DFT results

ferroelectric lithium tantalate, (11-20)-oriented surface, 7.7-Å-thick slab
functional: GGA-PBEsol
EA: 3.9 eV

high-temperature tetragonal niobium oxyphosphate
functional: GGA-PBE
lattice parameter along the a axis: 6.481 Å
c-axis lattice parameter: 4.192 Å

CaHgF4 (Cmmm), (010)-oriented surface, 11.1-Å-thick slab
functional: GGA-PBEsol
nearest-neighbor distance averaged over all atoms: 2.223 Å
distance between the top and bottom atomic planes of the slab: 10.12 Å
separation of the closest pair of atoms: 2.188 Å

ordered Ge0.25Si0.75O2 (Cmmm), substitutional Ga impurity at the Si site (site 2 of 2), 1 out of 6
functional: MACE-MPA-0 (machine-learned potential)
substitution energy: 3.6 eV

FeB-type zirconium monosilicide, substitutional W impurity at the Zr site, 25% W-doped
functional: r²SCAN
mean density of states in a window of roughly ±0.4 eV centred on EF: 0.461 states/eV per atom

TaC (F-43m), (110) surface, 5.0 Å film
functional: r²SCAN
work function: 3.9 eV
observed: TaC (Fm-3m): work function 3.7 eV (in vacuum, approximate)

Pt3S2Se4 (C2/m), neutral S-on-Pt antisite defect (site 2 of 2), simulation box of 27 atoms
functional: PBE+D3(BJ)
mean density of states in a window of roughly ±0.4 eV centred on EF: 0.242 states/eV per atom

MnP-type chromium phosphide
functional: PET-OMat-S (machine-learned potential)
mean atomic volume: 12 Å^3/atom
observed: volume 12.47 Å³/atom (diffraction)